Simulation summary

Crystal & Space group & System & Method & Remark & Result & measured \\
\hline
ordered In0.5Ga0.5S0.25Se0.75 & P3m1 & phosphorus atom occupying a sulfur lattice site, substituted fraction x = 1/4 & DFT-r2SCAN & doubtful: it includes the strain energy of another functional's geometry & energy of substitution 1.48 eV & - \\
reidite (zirconium(IV) silicate) & - & (0 0 1) surface, 13.1 Å thick layer & DFT-r2SCAN & - & ionization potential 7.73 eV & - \\
SnZrS4 & P2/m & two-dimensional structure, thickness 1 layer & r²SCAN+rVV10 & - & ionization potential 6.87 eV & - \\
ordered Ba0.5Sr0.5HfO3 & I-42m & - & DFT-PBE & - & unit cell dimension a 5.852 Å; lattice constant c 8.370 Å; density 7.854 g/cm3; average distance from each atom to its closest neighbor 2.221 Å; average distance from Hf to its 6 nearest neighbors 2.093 Å & - \\
PtPdZn2 & Pmmm & - & PET-MAD-S 1.6 (machine-learned potential) & - & V/N 14.0 Å³ per atom & - \\
PbCaF4 & R-3m & antimony atom occupying a lead lattice site, biaxial ε∥ = -1% in (0001) ({111} in cubic indices), 1/4 substitution & DFT-PBE & - & total spin magnetic moment of the cell 1 μ_B; largest local spin magnetic moment μ_spin 0.960 μ_B & - \\
niobium(II) sulfide(11-20) surface & P-6m2 & 9.8 Å thick layer & DFT-PBEsol & - & γ_surf 1.53 J m-2 & - \\
Hf2TiN3 & Immm & - & DFT-PBE & - & V/N 11.1 Å³ per atom & - \\
AgCs5Se2S & Cm & - & DFT-PBEsol & - & calculated band gap 0.84 eV & - \\
ordered Mg0.5Cd0.5Te0.75Se0.25 & C2 & - & DFT-HSE06 & doubtful: it includes the strain energy of another functional's geometry & enthalpy of mixing ΔH_mix from the I-42d end members MgCdTe2 and MgCdSe2 7.883 meV/atom & - \\
ordered KI0.75Cl0.25 & Pm-3m & tellurium atom occupying a chlorine lattice site, substituted fraction x = 1/4 & PBE+D3 & - & total spin magnetic moment of the cell 1 μ_B; largest local spin magnetic moment μ_spin 0.833 μ_B & - \\
Al5InGa2P2As6 & Pm & - & PET-OMat-S (machine-learned potential) & - & polycrystalline longitudinal elastic wave velocity vl 5.440 km/s; transverse acoustic velocity vT in polycrystalline form 3.135 km/s; Debye temperature ΘD from the average sound velocity 361.7 K & - \\
ZnCuO2 & - & (110) thin film, ~8 Å thick ({110} of the parent tetragonal lattice) & DFT-r2SCAN & - & ionization potential 4.69 eV & - \\
NbTiZrN3(11-20) surface & P3m1 & 4.6 Å thick layer & MACE-MPA-0 (machine-learned potential) & - & γ_surf 2.37 J m-2 & - \\
ScBr2Cl & Pm & - & r²SCAN+D3(BJ) & - & V/N 30.2 Å³ per atom & - \\
ordered RbSn2Cl2.5Br2.5 & Cm & - & PET-OMat-S (machine-learned potential) & - & Debye temperature ΘD from the average sound velocity 101.6 K & - \\
thortveitite-type Cd2As2O7 & C2/m & (110) surface, 16.4 Å film & LAK & doubtful: it includes the strain energy of another functional's geometry & γ_surf 0.59 J m-2 & - \\
ordered Hf1.5Zr1.5AlN & Amm2 & neutral hafnium-on-zirconium antisite defect (14-fold site), 30 atoms/cell & DFT-PBEsol & - & density of states within about 0.4 eV of the Fermi energy 0.533 states/eV per atom & - \\
In4N3Cl3 & Cm & - & DFT-PBEsol & doubtful: the gap is so narrow that the bands may be crossed or inverted & calculated direct gap Eg,dir 0.486 eV & - \\
Ca3S2Se(11-20) surface & P-6m2 & 8.0 Å thick layer & DFT (LDA) & - & calculated band gap 2.13 eV & - \\
theophrastite (H2NiO2) & - & - & DFT-HSE06 & - & largest local spin magnetic moment μ_spin 1.732 μ_B & ordered moment = 2 μB (beta, brucite type, powder, for Ni, neutron diffraction) \\
ordered Ge0.5Si2.5N4 & Pm & - & DFT-r2SCAN & - & unit cell dimension a 7.660 Å; b-axis length 2.934 Å; lattice constant c 7.683 Å & - \\
ordered Ge0.4375Si0.5625 & P3m1 & phosphorus atom occupying a silicon lattice site (site 4 of 9), substituted fraction x = 1/27 & LAK & doubtful & total spin magnetic moment of the cell 0.498 μ_B; largest local spin magnetic moment μ_spin 0.026 μ_B & - \\
molybdenum monophosphide & P6_3/mmc & neutral phosphorus-on-molybdenum antisite defect (site 2 of 2), 32 atoms/cell & DFT (LDA) & - & density of states within about 0.4 eV of the Fermi energy 0.427 states/eV per atom & - \\